ordered Hf₀.₅Ti₀.₅O₂ (I4₁/amd, #141), on the lattice of HfSiO4
functional: HSE03
calculated Eg^dir: 5.499 eV

ordered In₀.₅Ga₀.₅N (R3m, #160)
functional: HSEsol
calculated Eg^dir: 1.063 eV
experiment: In0.5Ga0.5N (alloy, wurtzite, P63mc): band gap = 1.75 eV (film, 295 K, optical absorption)